hexagonal BiPd in P6₃/mmc, no. 194, (112̄2)-oriented surface
functional: DFT-r2SCAN
adsorption energy of H by r2SCAN: 0.12 eV
adsorption energy of S by r2SCAN: -0.28 eV
adsorption energy of H less that of S by r2SCAN: 0.40 eV

trigonal Zn₂CaN₂ in P3̄m1, no. 164
functional: HSE06+D3
computed band gap: 2.09 eV
measured: band gap 1.8 eV (trigonal P-3m1, powder, 300 K, diffuse reflectance)

orthorhombic V₂Bi₂₄O₄₁ in P222, no. 16, Ti substituting for vanadium
functional: the study of a defect (r2SCAN, against HSE06's band edges)
defect's formation energy in mid-gap, under the growth that favours it: 0.43 eV

hexagonal SnNaP in P6₃mc, no. 186
functional: DFT-HSE06
computed band gap: 1.07 eV
measured: band gap 0.95 eV (powder, diffuse reflectance)

monoclinic NiFe₈ in C2/m, no. 12, (401̄)-oriented surface
functional: DFT-r2SCAN
surface energy: 2.61 J/m²

tetragonal HfOS (hafnium oxysulfide) in P4/nmm, no. 129
functional: DFT-r2SCAN
electronic permittivity by r2SCAN: 8.34

tetragonal Ti₆ON₂ in P4₂/mnm, no. 136, (110)-oriented surface
functional: DFT-r2SCAN
work function: 3.61 eV

rhombohedral Al₄CdAs₄S in R3m, no. 160
functional: DFT-r2SCAN
magnetic moment: 0.00 μB per atom